formula  symmetry  system  measured  functional  remark  result
Pb2Sn2SeTe3  R-3m  neutral H interstitial, 32-atom cell  -  N12  -  calculated HOMO-LUMO gap 0.000 eV
rhombohedral ZnSnGe<sub>2</sub>O<sub>6</sub>  R3, No. 146  neutral tin vacancy, 40-site supercell, all Δμ = 0 relative to the elemental phases  -  hybrid DFT (HSE06)  doubtful: it includes the strain energy of another functional's geometry  formation enthalpy -3.38 eV
orthorhombic Pd<sub>3</sub>Rb<sub>2</sub>S<sub>4</sub>  Fddd, No. 70  (010) facet, t<sub>film</sub> = 5.4 Å  -  DFT (PBEsol)  doubtful: the gap is so narrow that the bands may be crossed or inverted  calculated E<sub>gap</sub> 0.09 eV
monoclinic NiCoY<sub>6</sub>Te<sub>2</sub>  Pm, No. 6  -  -  DFT (PBEsol)  -  V/N 24.9 Å³/atom
Nb5CrMn4  P4/mmm  -  -  HSEsol  -  DOS near E<sub>F</sub> (about ±0.2 eV) 0.305 states/eV per atom; spin polarization near the Fermi level -32.47 %; largest single-site spin moment (m<sub>max</sub>) 1.690 μB
tetragonal VSiSb  P4/nmm, No. 129  neutral silicon antisite on the antimony site, 24-site supercell, all Δμ = 0 relative to the elemental phases  -  DFT (r2SCAN)  -  formation enthalpy 0.19 eV
triclinic Cr<sub>5</sub>Re  P-1, No. 2  -  -  SCAN+rVV10  -  DOS near E<sub>F</sub> (about ±0.4 eV) 0.839 states/eV per atom
cubic GaInTi<sub>6</sub>Se  F-43m, No. 216  -  -  TM  -  E<sub>form</sub> -0.34 eV atom⁻¹
orthorhombic InHg<sub>2</sub>CsSe<sub>4</sub>  I222, No. 23  -  -  hybrid DFT (HSE06)  -  calculated E<sub>gap</sub> 2.46 eV
Ti2WAgAl8  P4mm, No. 99  -  -  DFT (r2SCAN)  -  lattice parameter along the a axis 4.017 angstrom; unit cell dimension c 11.53 angstrom
triclinic Cu<sub>4</sub>P<sub>4</sub>As<sub>7</sub>N  P1, No. 1  -  -  DFT (PBEsol)  -  energy of mixing ΔE<sub>mix</sub> (reference states: CuPN<sub>2</sub> and CuPAs<sub>2</sub>, both in space group I-42d) 87.82 meV atom⁻¹
V  Im-3m  Ti substituting for V, 3.12% Ti  -  DFT (PBEsol)  -  DOS near E<sub>F</sub> (about ±0.4 eV) 1.611 states/eV per atom
hexagonal GaMg<sub>2</sub>  P-62m, No. 189  substitutional cadmium impurity at the magnesium site (next to 6 Ga and 6 Mg), 1 out of 24  -  SCAN  -  DOS near E<sub>F</sub> (about ±0.4 eV) 0.386 states/eV per atom
rhombohedral Mo<sub>5</sub>Ta<sub>2</sub>  R-3m, No. 166  (0001) facet, t<sub>film</sub> = 6.4 Å  -  MACE-MPA-0 (machine-learned potential)  -  γ<sub>surf</sub> 3.05 J m⁻²
Zn<sub>3</sub>Ru  -  (100)-oriented slab, about 7 Å thick, with cadmium in place of the outermost zinc  -  hybrid DFT (HSE06)  -  calculated E<sub>gap</sub> 0.00 eV
orthorhombic AlInPAs  Pmm2, No. 25  -  -  hybrid DFT (HSE06)  -  lattice parameter along the a axis 4.080 angstrom; b-axis length 4.092 angstrom; unit cell dimension c 11.59 angstrom; density 4.252 g cm⁻³; mean NN distance 2.478 angstrom; closest atom–atom distance 2.406 angstrom
trigonal PdCo<sub>6</sub>Fe  P3m1, No. 156  (11-20) facet, t<sub>film</sub> = 5.0 Å  -  HSE12  doubtful: the run may have ended in a false, metastable or unconverged electronic or spin state  electron work function 4.28 eV
tetragonal HgCdC<sub>4</sub>N<sub>4</sub>S<sub>4</sub>  I-4, No. 82  -  band gap = 3.27 eV  vdW-DF2  -  calculated max. energy gap near E<sub>F</sub> 2.419 eV; calculated HOMO-LUMO gap 2.419 eV
rhombohedral HgCd<sub>4</sub>S<sub>4</sub>Se  R3m, No. 160  (11-20) facet, t<sub>film</sub> = 6.2 Å  -  DFT (PBEsol)  -  conduction band minimum below the vacuum level 4.27 eV
orthorhombic Ga<sub>2</sub>Co<sub>3</sub>Mn  Cmmm, No. 65  (010) facet, t<sub>film</sub> = 11.9 Å  -  DFT (r2SCAN)  -  net spin moment 1.02 Bohr magnetons per atom
tetragonal CrBa<sub>2</sub>O<sub>3</sub>F  P4/nmm, No. 129  (100) facet, t<sub>film</sub> = 5.9 Å  -  HISS  -  conduction band minimum below the vacuum level 1.24 eV
C14 Laves phase Cd<sub>2</sub>Ca  -  (10-10) facet, t<sub>film</sub> = 15.4 Å  -  hybrid DFT (HSE06)  -  DOS near E<sub>F</sub> (about ±0.2 eV) 0.422 states/eV per atom
monoclinic Hf<sub>3</sub>Co<sub>2</sub>Si<sub>4</sub>  C2/m, No. 12  -  -  OFR2  -  DOS near E<sub>F</sub> (about ±0.4 eV) 0.554 states/eV per atom
trigonal silver antimony ditelluride  P-3m1, No. 164  neutral tellurium vacancy (next to 6 Sb), 36-atom supercell  -  optB88-vdW  doubtful: the cells may differ in a second way, such as a distortion that only some of them made, so their differences needn't come from the stated change  DOS near E<sub>F</sub> (about ±0.4 eV) 0.402 states/eV per atom
rhombohedral SnScO<sub>2</sub>  R-3m, No. 166  (11-20) facet, t<sub>film</sub> = 4.8 Å  -  DFT (r2SCAN)  -  DOS near E<sub>F</sub> (about ±0.2 eV) 0.157 states/eV per atom
hexagonal InZr<sub>3</sub>  P6<sub>3</sub>/mmc, No. 194  -  -  DFT (PBEsol)  -  DOS near E<sub>F</sub> (about ±0.2 eV) 0.973 states/eV per atom; Hill-averaged shear modulus G<sub>H</sub> 43.22 GPa; E<sub>Hill</sub> 114.0 GPa; C11 163.6 GPa; C12 86.98 GPa; C13 61.92 GPa
cubic CoMnNbHf  F-43m, No. 216  -  -  optB88-vdW  -  calculated E<sub>gap</sub> 0.00 eV
ceria (ceric oxide)  Fm-3m, No. 225  (111) facet, t<sub>film</sub> = 15.6 Å  CeO2 (Fm-3m): ionisation energy = 7.7 eV (film, (111) face, photoelectron spectroscopy)  TASK  -  ionisation energy 6.37 eV
monoclinic AlIn<sub>5</sub>NP<sub>5</sub>  Cm, No. 8  neutral indium vacancy (site 1 of 5), 24-site supercell, all Δμ = 0 relative to the elemental phases  -  hybrid DFT (HSE06)  doubtful: it includes the strain energy of another functional's geometry  formation enthalpy 4.56 eV
tetragonal SnHgTl<sub>2</sub>Te<sub>4</sub>  I-42m, No. 121  (100) facet, t<sub>film</sub> = 8.4 Å  -  hybrid DFT (HSE06)  -  calculated E<sub>gap</sub> 1.66 eV
half-Heusler BiNiSc  F-43m, No. 216  (110) facet, t<sub>film</sub> = 8.7 Å  -  DFT (PBEsol)  -  γ<sub>surf</sub> 1.35 J m⁻²
tetragonal CuPtMg<sub>4</sub>  I422, No. 97  (100) facet, t<sub>film</sub> = 9.6 Å  -  PET-OMat-S (machine-learned potential)  -  γ<sub>surf</sub> 1.07 J m⁻²